Simulation summary

In experiments on S1 Se1 Sn1 (alloy, P-3m1), the band gap is 1.59 eV (nanostructure, diffuse reflectance). We ran HSE06 on selenium-site arsenic in S1 Se1 Sn1 (P63mc) (+1.6% biaxial strain in the (0001) plane (indexed on the ordered cell), 1 in 8) (remark: doubtful: the k-mesh, or the interpolation on it, may be too coarse) and found that its computed max. energy gap near EF is 0.266 eV, its computed ε(lowest unoccupied) − ε(highest occupied) is 0.266 eV, its net spin magnetisation per cell is 1 μ_B and its maximum spin magnetic moment on a single atom is 0.250 μ_B.

We ran r²SCAN on Mg2HgSeTe2 (I-4m2) (under +2.4% of biaxial strain in the (001) plane (on the ordered crystal's own axes)) and found that its computed max. energy gap near EF is 1.225 eV and its computed ε(lowest unoccupied) − ε(highest occupied) is 1.225 eV.

We ran WC on an atomically thin sheet of Ga2 Se1 Te1 and found that its computed max. energy gap near EF is 1.210 eV and its computed ε(lowest unoccupied) − ε(highest occupied) is 1.210 eV.

Experiment gives Mg1 O3 Zn2 (alloy, P63mc) a band gap of 3.99 eV (film, optical transmission). When zinc-site copper (site 2 of 2) in Mg1 O3 Zn2 (R3) (1 out of 8) is calculated with HSEsol (remark: doubtful), the computed max. energy gap near EF is 2.787 eV.

We ran LDA on oxygen-site arsenic (7-fold site) in Cs2 O8 Rb1 Ta1 (I-42m) (1 out of 16) and found that its computed max. energy gap near EF is 1.633 eV and its computed ε(lowest unoccupied) − ε(highest occupied) is 0.494 eV.

When phosphorus-site sulfur in Br2 P1 Pb2 Rb1 (P-6m2) (1 out of 4) is calculated with GGA-PBE (remark: doubtful), the computed max. energy gap near EF is 0.352 eV.

Experimentally, Pb0.5Sr0.5TiO3 (alloy) has an optical gap of 3.55 eV (film). When titanium-site tantalum in O6 Pb1 Sr1 Ti2 (P4mm) (doped with 25% tantalum) is calculated with HSE06, the computed max. energy gap near EF is 2.887 eV and the computed ε(lowest unoccupied) − ε(highest occupied) is 0.000 eV.

Measurements on AgGaO2 (R-3m) find an optical gap of 2.38 eV (optical onset). We ran GGA-PBEsol on 2H-AgGaO2 (P63/mmc) and found that its computed max. energy gap near EF is 0.518 eV and its computed ε(lowest unoccupied) − ε(highest occupied) is 0.518 eV.